First-principles data

| Formula | Symmetry | System | Theory | Remark | Result | expt. |
|---|---|---|---|---|---|---|
| orthorhombic silver aluminum disulfide | Pna2_1 | +1.5% [001] uniaxial strain | r2SCAN+SOC | - | calculated direct gap Eg,dir 2.596 eV | unstrained AgAlS2 (chalcopyrite, I-42d): band gap = 3.13 eV |
| monoclinic Sn2Cd3SeTe4 | Cm | - | v2-sregTM | - | calculated direct gap Eg,dir 1.172 eV | - |
| C6H2Ga2Cl2O4 | P-1 | +1.6% uniaxial strain along [100] | r²SCAN | - | calculated direct gap Eg,dir 1.653 eV | - |
| tetragonal copper niobium selenide | I-42m | - | LDA | - | calculated direct gap Eg,dir 0.405 eV | Cu3NbSe4 (P-43m): smallest direct gap = 2.45 eV (powder, optical absorption) |
| trigonal TiSn2SSe5 | P3m1 | - | GW (G₀W₀@PBE) | - | calculated direct gap Eg,dir 1.457 eV | - |
| tetragonal NaCuC2 | P4/mmm | - | r2SCAN0 | - | calculated direct gap Eg,dir 3.102 eV; optical transition energy (median) 6.831 eV | - |
| B1 rubidium fluoride | - | - | GW (G₀W₀@PBEsol) | - | calculated direct gap Eg,dir 9.178 eV | band gap = 10.0 eV (cubic NaCl) |
| GaAl4BAs6 | P3m1 | - | PBEsol+SOC | doubtful: the gap is so narrow that the bands may be crossed or inverted | calculated direct gap Eg,dir 0.141 eV | - |
| orthorhombic GaAlSe3 | Cmc2_1 | +1.2% (010) biaxial strain | HSE06+D3(BJ) | - | calculated direct gap Eg,dir 2.536 eV | - |
| CuAu-ordered InGaP2 | - | +1.2% (001) biaxial strain | PBEsol+D3(BJ) | - | calculated direct gap Eg,dir 0.913 eV | unstrained InGaP2 (alloy, F-43m): band gap = 1.9 eV (295 K) |
| triclinic TeSe3O | P1 | - | LDA | - | calculated direct gap Eg,dir 1.153 eV | - |
| tetragonal Ga2TeSe4 | I4/m | - | PBEsol | - | calculated direct gap Eg,dir 1.490 eV | - |
| orthorhombic In5Ga3As8 | Pmm2 | - | HSE06 | - | calculated direct gap Eg,dir 0.518 eV | - |
| monoclinic Mg2AgGaTe3Se | Cm | - | HSE06 | - | calculated direct gap Eg,dir 2.156 eV; hole effective mass mh* harmonically averaged over directions 0.424 m₀ | - |
| Ba4Ca2SnGeTe8 | C2/m | - | GLLB-SC | - | calculated direct gap Eg,dir 2.710 eV | - |
| monoclinic MgZnPb2P4O16 | C2/m | - | mBJ | - | calculated direct gap Eg,dir 2.539 eV | - |
| monoclinic C10H8N2S2 | P2_1/c | at p = 1 GPa | HSE06+D3 | - | calculated direct gap Eg,dir 3.891 eV | - |
| monoclinic CaNaAuGeS4 | C2 | -4.5% equibiaxial strain in (010), other strain components zero | HSE06 | - | calculated direct gap Eg,dir 2.599 eV; hole effective mass mh* harmonically averaged over directions 0.771 m₀; average in-plane stress (tensile positive) -5.281 GPa | - |
| trigonal Ba3Mg2Cu2As4 | P-3m1 | ε = +2% along [11-20], all other strain components zero | B1WC | - | calculated direct gap Eg,dir 1.237 eV | - |
| beta-PbO | Pbcm | at 0.5 GPa | r2SCAN+D3(BJ) | - | calculated direct gap Eg,dir 2.666 eV | PbO (P4/nmm) at ambient pressure: smallest direct gap = 2.84 eV (300 K, optical absorption) |
| trigonal ScSiSe3 | P-31m | at the lattice parameters of ScSiTe3 | DD-PBE0 | - | calculated direct gap Eg,dir 2.415 eV | - |
| monoclinic SnGeSe2 | Pm | +0.75% [010] uniaxial strain | HSE06@PBE | - | calculated direct gap Eg,dir 1.370 eV | - |
| monoclinic MnAlB | C2/m | - | r2SCAN+rVV10 | doubtful: the gap is so narrow that the bands may be crossed or inverted | calculated direct gap Eg,dir 0.648 eV | - |
| trigonal KNaPH | P3m1 | -1.5% [11-20] uniaxial strain | HSEsol | - | calculated direct gap Eg,dir 2.060 eV; hole effective mass mh* harmonically averaged over directions 0.959 m₀ | - |